Calculated properties

We ran PBE+D3(BJ) on the (11-20) surface of CaFCl (P63/mmc) (3.9 Å film) and found that its calculated energy band gap is 5.47 eV.
We ran HSE06 on a (110)-oriented surface of chalcopyrite CuInSe2 (I-42d) (8.2 Å film) and found that its calculated energy band gap is 1.58 eV. In the lab, bulk CuInSe2 (chalcopyrite, I-42d) shows a band gap of 1.05 eV.
When a (10-11)-oriented surface of Li6TeO6 (R-3) (5.0 Å film) is calculated with HSE06@PBE, the calculated energy band gap is 4.30 eV.
We ran HSE06@PBE on the (001) surface of Ge2Si3 (C2/m) (5.4 Å film, hydrogen-capped) and found that its calculated energy band gap is 2.96 eV.
We ran HSE06+D3(BJ) on a (100)-oriented surface of ZrGeTe (P4/nmm) (3.8 Å film) and found that its calculated energy band gap is 0.00 eV. Experimentally, bulk ZrGeTe (tetragonal ZrSiS-type (PbFCl-type), P4/nmm) has a band gap of 0 eV (metallic, no gap).
We ran HSE06@PBE on a (100)-oriented surface of tetragonal ZrO2 (10.8 Å film) and found that its calculated energy band gap is 5.37 eV. Experiment gives bulk ZrO2 (tetragonal, P42/nmc) a band gap of 5.8 eV.
When ordered HfTe0.5Se1.5 (P3m1) is calculated with PBE, the calculated energy band gap is 0.00 eV.
We ran HSE06 on ordered Ge0.5Si0.5O2 (P321) and found that its calculated energy band gap is 5.88 eV.
When ordered Hf0.5Ti0.5O2 (I4_1/a) is calculated with SCAN, the calculated energy band gap is 3.65 eV. As measured, Hf0.5Ti0.5O2 (orthorhombic, Pbcn) has an optical gap of 3.42 eV (film, as deposited, indirect allowed transition, XPS Hf:Ti 0.48:0.52, optical absorption).
When Al2InGaO6 (R3) is calculated with rVV10, the calculated energy band gap is 2.68 eV.
When CoNi3Si4 (Pm) is calculated with PBE, the calculated energy band gap is 0.00 eV.
When a (100)-oriented surface of In3PAsSb (Imm2) (4.4 Å film) is calculated with revPBE+D3(BJ), the calculated energy band gap is 1.12 eV.
We ran HSE06 on a (11-20)-oriented surface of layered hexagonal AlN (P6_3/mmc) (6.6 Å film) and found that its calculated energy band gap is 3.08 eV. Measurements on bulk AlN (2H, P63mc) find a band gap of 6.2 eV (300 K).
We ran HSE06 on a (100)-oriented surface of marcasite-type OsSb2 (6.0 Å film) and found that its calculated energy band gap is 0.00 eV. Experiment gives bulk OsSb2 (Pnnm) a band gap of 0.2 eV.
We ran r2SCAN+D3(BJ) on a (010)-oriented surface of Ga3NPAs (Cm) (3.7 Å film) and found that its calculated energy band gap is 2.36 eV.
We ran r2SCAN on a sheet of tetradymite-type Bi2SeTe2 (R-3m) (1 layer) and found that its calculated energy band gap is 1.16 eV. In experiments on bulk Bi2SeTe2 (R-3m), the band gap is 0.3 eV.
We ran HSE06@PBE on a (001)-oriented surface of scheelite SrWO4 (11.8 Å film) and found that its calculated energy band gap is 6.25 eV.
We ran r2SCAN on a free-standing 2D crystal of ZrTi2SnTe8 (P2/m) (2 layers) and found that its calculated energy band gap is 0.00 eV.
When a sheet of InGaSe2 (P-3m1) (4 layers) is calculated with PBE+D3(BJ), the calculated energy band gap is 0.74 eV.
When a (100)-oriented surface of Li2GeO3 (Cmc2_1) (9.7 Å film) is calculated with LAK, the calculated energy band gap is 4.62 eV. Experimentally, bulk Li2GeO3 (Cmc21) has an optical gap of 6.0 eV.
We ran HSE06@PBE on a (100)-oriented surface of Ga2AlP3 (I-4m2) (5.8 Å film) and found that its calculated energy band gap is 1.08 eV.
When cubic perovskite CsSrF3 is calculated with r2SCAN+rVV10, the calculated energy band gap is 6.86 eV.
We ran WC on a (110)-oriented surface of zincblende InP (F-43m) (14.5 Å film) and found that its calculated energy band gap is 0.99 eV. As measured, bulk InP (F-43m) has a band gap of 1.35 eV (300 K).
When a free-standing 2D crystal of PbSnS2 (P2_1/m) (3 layers) is calculated with HSE06 (remark: doubtful: the cells may differ in a second way, such as a distortion that only some of them made, so their differences needn't come from the stated change), the calculated energy band gap is 1.55 eV. Measurements on bulk PbSnS2 (Pnma) find an optical gap of 1.05 eV.
When Sc4AlGaN6 (Cmmm) is calculated with HSE06, the calculated energy band gap is 1.39 eV.
When a (10-10)-oriented surface of Cs5RbCl6 (P-3m1) (12.6 Å film) is calculated with HSE06@PBE, the calculated energy band gap is 4.47 eV.
We ran rev-vdW-DF2 on Ni2SbTe2 (P6_3/mmc) and found that its calculated energy band gap is 0.00 eV.
We ran PBEsol on the (10-10) surface of Cu2InAlO4 (P-3m1) (8.0 Å film) and found that its calculated energy band gap is 0.46 eV.
When PtF4 (Fdd2) is calculated with HSE06@PBE, the calculated energy band gap is 3.21 eV.
We ran GW (G0W0@PBE) on antifluorite K2PtCl6 (Fm-3m) and found that its calculated energy band gap is 4.01 eV.
When Pd4Au3Ag2In3 (Imm2) is calculated with vdW-DF-cx, the calculated energy band gap is 0.00 eV.
When a (11-20)-oriented surface of GeS (R3m) (9.4 Å film) is calculated with HSE06@PBE, the calculated energy band gap is 1.15 eV. When bulk GeS (orthorhombic layered, Pnma) is measured, the band gap is 1.69 eV (80 K, optical absorption).